Calculations on intermetallic NbAuAl (P4₁22) with DFT (r2SCAN) yield a density of 10.66 g/cm³, an energy above competing phases of -52 meV/atom, a cohesive energy of 4.87 eV/atom and a states at Fermi level of 0.45 per eV per atom.
With r²SCAN+rVV10, we obtain for KAg2TaS4 (Ama2) a formation energy of -0.84 eV per atom.
Calculations on NaCuTe (sodium copper telluride) (P4̄3m) with hybrid DFT (HSE06) yield a computed least direct gap of 1.79 eV.
Calculations on SiS2 (I4/mcm) with r²SCAN0 yield a formation energy of -0.81 eV per atom. Measurements on SiS2 (Ibam) find a formation enthalpy of -250 kJ/mol (298 K, thermochemical tables).
With r²SCAN+rVV10, we obtain for cadmium diarsenide (CdAs₂) (Pna2₁) a volume of 27.0 Å³ per atom.
Calculations on chalcopyrite CaGeN₂ with HSEsol yield a computed band gap of 4.17 eV.
With r²SCAN+U, we obtain for LiCoVF₇ (lithium cobalt vanadium fluoride) (P1̄) a formation energy of -2.85 eV per atom.
With DFT-PBE, we obtain for intermetallic Cr₂RhPt₅ (I4/mmm) a density of 16.64 g/cm³, an energy above competing phases of -4 meV/atom, a cohesive energy of 5.44 eV/atom and a states at Fermi level of 1.28 per eV per atom.
With r²SCAN+rVV10, we obtain for Na₃LiBe₄F₁₂ (sodium lithium beryllium fluoride) (Ia3̄) a net magnetic moment of 0.00 μB per atom.
Calculations on BaPr3O4N (Cmc21) with DFT-PBE yield a volume of 18.3 Å³ per atom.
With DFT-PBE, we obtain for Sc₂B₃C₅ (Amm2) a density of 3.35 g/cm³, a cohesive energy of 7.06 eV/atom and a states at Fermi level of 0.20 per eV per atom.
With DFT (r2SCAN), we obtain for CaBeSi (P63/mmc) a shear modulus of 58 GPa and a Young's modulus of 134 GPa.